First-principles data

Crystal & Symmetry & Case & Method & Result & experiment \\
\hline
sillimanite (Al$_2$SiO$_5$) & Pnma, no. 62 & - & HSE06 & calculated smallest valence-to-conduction band separation at the same k-point 7.24 eV & band gap = 9.1 eV (single crystal, XPS valence edge plus core-level electron energy loss onset) \\
Rb$_2$Ge$_4$O$_9$ & P6$_3$/m, no. 176 & - & r2SCAN0 & calculated smallest valence-to-conduction band separation at the same k-point 6.30 eV; density 4.79 g/cc; signed distance to the hull of all other phases (positive above) 9 meV/atom & - \\
InGa$_2$S$_3$ & Pnnm, no. 58 & temperature: 300 & Boltzmann equation in r2SCAN+rVV10 & average lattice thermal conductivity at 300 K from the Boltzmann transport equation with r2SCAN 6.98 W m⁻¹ K⁻¹; minimum over directions of the lattice thermal conductivity (LTC) at 300 K using r²SCAN with a dispersion correction 2.65 W m⁻¹ K⁻¹; maximum-to-minimum directional phonon thermal conductivity ratio at 300 K from vdW-corrected r²SCAN 5.5; r2SCAN+vdW average phonon linewidth-to-frequency ratio at 300 K 0.8 %; proportion of κ$_L$ due to wave-like phonon tunnelling at 300 K (Boltzmann equation, r2SCAN) 2.00 % & - \\
PtCu$_4$ & I4/m, no. 87 & - & r²SCAN & magnetization M 0.0 μB per atom & - \\
Li$_3$Cu$_3$As$_2$S$_8$ & P$\bar{4}$, no. 81 & - & r²SCAN & bulk modulus B$_0$ 54 GPa & - \\
HfMnB4 & Cmmm & - & r2SCAN+DMFT at 600 K with a fixed double counting & resistivity change with the assumed scattering rate scaled by 0.1 82 % & - \\
K2Pd3Te4 & Fddd & element: K & r2SCAN, harmonic & r2SCAN wavenumber of the lowest Γ-point optical phonon (negative when imaginary) 17 cm^-1; frequency of the top phonon branch at Γ at the r2SCAN level, ignoring LO-TO splitting 212 cm^-1; min. cell-doubling phonon freq. (r2SCAN, imaginary as negative) 11 cm^-1; softest unstable phonon frequency calculated with the r2SCAN functional (negative, or 0 if there is none) 0 cm^-1; ω$_{max}$ (r2SCAN) 212 cm^-1; mode-averaged phonon frequency ω$_{avg}$ from the r2SCAN meta-GGA 106 cm^-1 & - \\
Gd$_2$MgSiO$_6$ & P2$_1$/c, no. 14 & - & r²SCAN & highest magnetic moment on any atom 6.86 Bohr magnetons; magnetization 0.00 T; magnetic energy difference ΔE = E$_{other}$ − E$_{FM}$ (lowest-energy other order) -2 meV per magnetic atom & - \\
Mg4IrPd & I422 & spin-orbit: if heavy & Ziman's formula (on r2SCAN's electron-phonon coupling, with PBEsol's spin-orbit correction) & d ln ρ$_e$-ph/dT at T = 300 K (r2SCAN, SOC-corrected where applicable) 0.366 % per K & - \\
LiBe$_3$NOF$_8$ & R3, no. 146 & - & r2SCAN+D3 & magnetization M 0.0 μB per atom & - \\
MgIn$_3$Sb$_3$Te & R3m, no. 160 & - & r2SCAN+rVV10 & calculated bandgap 0.6 eV & - \\
BaMg$_2$P$_2$ & P$\bar{3}$m1, no. 164 & temperature: 300, grain: 50 & Boltzmann equation in PET-MAD, on a structure that the potential relaxed and DFT didn't & MLIP-BTE ⟨κ$_{lat}$⟩ at 300 K 6.24 W m⁻¹ K⁻¹; BTE-calculated κ$_{latt}$ in the direction of easiest heat flow at 300 K (ML interatomic potential) 6.73 W m⁻¹ K⁻¹; lattice thermal conductivity along the least conductive direction at 300 K (BTE, machine-learned potential) 5.27 W m⁻¹ K⁻¹; max/min LTC anisotropy at 300 K (MLIP-BTE) 1.28; κ$_L$,avg (300 K, isotopically pure, BTE, MLIP) 6.34 W m⁻¹ K⁻¹; mean ratio of phonon linewidth to phonon frequency at 300 K from the Boltzmann equation with MLIP force constants 1.18 % & - \\